Formula, Symmetry, System, Functional, Theoretical min. direct gap [eV], measured
K5SeCl3, P-62m, -, LDA, 0.583, -
In5GaSe6, -, "isolated sheet, +4.8% equibiaxial in-plane strain", TPSS, 0.948, -
GaIn3O6, R3, -, PBEsol, 1.420, -
β-Si3N4, -, uniaxially strained by -1% along [1-100], GFN1-xTB (tight binding), 5.261, "unstrained Si3N4 (γ, spinel, Fd-3m): band gap 5.05 eV (direct)"
Ta2NiS5, -, isolated sheet, HSE06, 0.275, -
AlB3N2P2, -, "isolated sheet, +1.5% equibiaxial in-plane strain", GFN1-xTB (tight binding), 1.366, -
GeTiO4, P63, keeping the GeSiO4 lattice, HSE06, 6.431, -
WSSe, P-3m1, -, PBE+D3(BJ), 1.713, "WSSe (alloy, P63/mmc): optical gap 1.77 eV (1 layer, micro-photoluminescence peak)"
La2YLuO6, P3m1, -, HSE06@PBE, 6.104, -
HfSnS2Se2, P3m1, ε_biax = +1.5% in the (0001) plane, GW (G₀W₀@PBE), 1.936, -
Mo2SeTe3, P-6m2, ε_biax = +1% in the (0001) plane, PBE0@PBE, 1.569, -
4H-SiC, -, starting from the P63mc structure, HSE06@PBE, 4.425, "SiC (cubic, F-43m): smallest direct gap 6.0 eV (300 K)"